TiPtGe (space group P63mc); hybrid DFT (HSE06); elastic stiffness constant C33 168.7 GPa; elastic stiffness constant C44 60.09 GPa; νH 0.325; longitudinal wave velocity of the polycrystalline aggregate 4.680 km/s; transverse acoustic velocity vT in polycrystalline form 2.383 km/s; elastic Debye temperature θD 315.1 K
rhombohedral CaSr4 (space group R-3m, rhombohedral); DFT (PBEsol); elastic stiffness constant C33 34.96 GPa; elastic stiffness constant C44 6.54 GPa; direction-averaged ωp 2.158 eV; Drude plasma frequency for light polarized in the basal plane 2.073 eV; c-axis unscreened plasma energy 2.318 eV; direction-averaged ρλ 33.75 10⁻¹⁶ Ω m²
tetragonal LaY2In3 (space group P4/mmm, tetragonal); hybrid DFT (HSE06); elastic stiffness constant C33 75.71 GPa; elastic stiffness constant C44 49.79 GPa; νH 0.285
tetragonal CaAg2InS4 (space group I-42m, tetragonal); DFT (PBEsol); elastic stiffness constant C33 76.94 GPa; elastic stiffness constant C44 6.27 GPa; νH 0.379
tetragonal Y2Sc2O (space group P4/mmm, tetragonal); DFT (PBEsol); elastic stiffness constant C33 152.8 GPa; elastic stiffness constant C44 60.60 GPa; direction-averaged ωp 3.520 eV; Drude plasma frequency for light polarized in the basal plane 3.449 eV; c-axis unscreened plasma energy 3.658 eV; direction-averaged ρλ 12.50 10⁻¹⁶ Ω m²
tetragonal Zn3IrAu2 (space group P4/mmm, tetragonal); hybrid DFT (HSE06); elastic stiffness constant C33 176.0 GPa; elastic stiffness constant C44 60.19 GPa; νH 0.330; longitudinal wave velocity of the polycrystalline aggregate 3.879 km/s; transverse acoustic velocity vT in polycrystalline form 1.954 km/s; elastic Debye temperature θD 263.7 K
trigonal CsPbAlCl6 (space group P312, trigonal); DFT (PBEsol); elastic stiffness constant C33 14.14 GPa; elastic stiffness constant C44 5.92 GPa; νH 0.367; longitudinal wave velocity of the polycrystalline aggregate 2.561 km/s; transverse acoustic velocity vT in polycrystalline form 1.172 km/s; elastic Debye temperature θD 121.6 K
tetragonal Ti2CO (space group I41/amd, tetragonal); DFT (PBEsol); elastic stiffness constant C33 429.7 GPa; elastic stiffness constant C44 139.8 GPa; νH 0.221; longitudinal wave velocity of the polycrystalline aggregate 9.418 km/s; transverse acoustic velocity vT in polycrystalline form 5.638 km/s; elastic Debye temperature θD 869.9 K
tetragonal La3O4Br (space group P4/mmm, tetragonal); DFT (PBEsol); elastic stiffness constant C33 68.13 GPa; elastic stiffness constant C44 2.57 GPa; νH 0.351
tetragonal Ca2OTe (space group P4/nmm, tetragonal); DFT (PBEsol); elastic stiffness constant C33 104.5 GPa; elastic stiffness constant C44 19.64 GPa; νH 0.345
IrCu8 (space group I4/mmm); DFT (PBEsol); elastic stiffness constant C33 227.6 GPa; elastic stiffness constant C44 98.48 GPa; νH 0.353; longitudinal wave velocity of the polycrystalline aggregate 4.928 km/s; transverse acoustic velocity vT in polycrystalline form 2.347 km/s; elastic Debye temperature θD 346.4 K
trigonal SrAlSnH (space group P3m1, trigonal); DFT (PBEsol); elastic stiffness constant C33 50.61 GPa; elastic stiffness constant C44 33.58 GPa; νH 0.195; longitudinal wave velocity of the polycrystalline aggregate 4.439 km/s; transverse acoustic velocity vT in polycrystalline form 2.732 km/s; elastic Debye temperature θD 323.0 K
YVO4 (space group I41/amd); DFT (PBEsol); elastic stiffness constant C33 316.1 GPa; elastic stiffness constant C44 45.88 GPa; νH 0.337; longitudinal wave velocity of the polycrystalline aggregate 6.927 km/s; transverse acoustic velocity vT in polycrystalline form 3.438 km/s; elastic Debye temperature θD 486.7 K [experiment: C33 = 313.7 GPa (zircon, 300 K, ultrasonic), C44 = 48.2 GPa (zircon, 300 K, ultrasonic); YVO4 (I41/amd): Poisson's ratio = 0.33 (single crystal, Nd-doped)]
tetragonal Hf4Al (space group I4/m, tetragonal); DFT (PBEsol); elastic stiffness constant C33 150.2 GPa; elastic stiffness constant C44 72.58 GPa; direction-averaged ωp 3.629 eV; Drude plasma frequency for light polarized in the basal plane 3.554 eV; c-axis unscreened plasma energy 3.776 eV; direction-averaged ρλ 11.71 10⁻¹⁶ Ω m²
Ca2MgAl3 (space group R-3m); hybrid DFT (HSE06); elastic stiffness constant C33 109.5 GPa; elastic stiffness constant C44 35.69 GPa; νH 0.202; longitudinal wave velocity of the polycrystalline aggregate 6.613 km/s; transverse acoustic velocity vT in polycrystalline form 4.042 km/s; elastic Debye temperature θD 467.9 K
tetragonal Al2S2Te (space group I41md, tetragonal); DFT (PBEsol); elastic stiffness constant C33 51.66 GPa; elastic stiffness constant C44 21.77 GPa; highest Gamma-point phonon wavenumber of the calculated cell 474.4 cm⁻¹; νH 0.210; longitudinal wave velocity of the polycrystalline aggregate 4.080 km/s; transverse acoustic velocity vT in polycrystalline form 2.472 km/s